First-principles data

* Pd$_{2}$Ir$_{2}$S$_{5}$ in Pc, no. 7: r²SCAN+rVV10 calculated band gap E$_{g}$ 0.19 eV
* Y$_{2}$Cu$_{5}$Bi in P2$_{1}$/m, no. 11: r²SCAN calculated band gap E$_{g}$ 0.00 eV
* NiB$_{8}$ in P$\bar{1}$, no. 2: r²SCAN calculated band gap E$_{g}$ 0.00 eV
* MnAlSi in Pnma, no. 62: HSE calculated band gap E$_{g}$ 1.93 eV
* LiLaSe2 in R-3m: HSEsol calculated band gap E$_{g}$ 2.27 eV
* CaY$_{3}$H$_{6}$ in R$\bar{3}$m, no. 166: r²SCANh calculated band gap E$_{g}$ 0.00 eV
* silver metaniobate (AgNbO$_{3}$) in R$\bar{3}$, no. 148: G0W0 with spin-orbit coupling calculated band gap E$_{g}$ 3.88 eV; vs measured: AgNbO3 (Pbcm): band gap = 2.8 eV (polycrystal, UV-vis absorption)
* α-aluminium trifluoride: HSE calculated band gap E$_{g}$ 10.51 eV; vs measured: band gap = 11.0 eV (approximate value)
* Al$_{2}$WO$_{6}$ in P$\bar{3}$1m, no. 162: r²SCAN calculated band gap E$_{g}$ 2.81 eV
* Cs2SnI4 in Cmce: r²SCAN+rVV10 calculated band gap E$_{g}$ 1.04 eV
* Cu$_{3}$HfO$_{5}$ in P2$_{1}$/c, no. 14: r²SCAN calculated band gap E$_{g}$ 0.98 eV
* AgGaNb$_{2}$S$_{5}$ in Pmmm, no. 47: r²SCAN+rVV10 calculated band gap E$_{g}$ 0.00 eV
* VWSn$_{2}$ in P$\bar{3}$m1, no. 164: r²SCAN calculated band gap E$_{g}$ 0.00 eV
* BeZr$_{2}$O$_{5}$ in P2$_{1}$/c, no. 14: HSE calculated band gap E$_{g}$ 5.10 eV
* B2 IrGa: r²SCAN calculated band gap E$_{g}$ 0.00 eV
* Cu2Mn3Te4 in I-42m: r²SCANh calculated band gap E$_{g}$ 1.97 eV
* YSbO$_{3}$ in Pnma, no. 62: HSE calculated band gap E$_{g}$ 3.46 eV
* molybdenum triselenide (MoSe$_{3}$) in P1, no. 1: r²SCAN+rVV10 calculated band gap E$_{g}$ 0.90 eV
* AuAlWO6 in C2, no spin: r²SCAN calculated band gap E$_{g}$ 1.21 eV
* LiBe$_{2}$AlO$_{4}$ in R3m, no. 160: HSE calculated band gap E$_{g}$ 9.04 eV
* chalcopyrite copper aluminium disulphide in I$\bar{4}$2d, no. 122: DD-r²SCANH with spin-orbit coupling calculated band gap E$_{g}$ 3.47 eV; vs measured: band gap = 3.49 eV (chalcopyrite, direct)
* NaAsN2 in I-42d: HSE calculated band gap E$_{g}$ 4.44 eV
* MnInO2(BO3) in P3: r²SCAN+U calculated band gap E$_{g}$ 0.94 eV
* Y$_{2}$BeAl$_{2}$O$_{7}$ in P$\bar{4}$2$_{1}$m, no. 113: r²SCAN calculated band gap E$_{g}$ 4.92 eV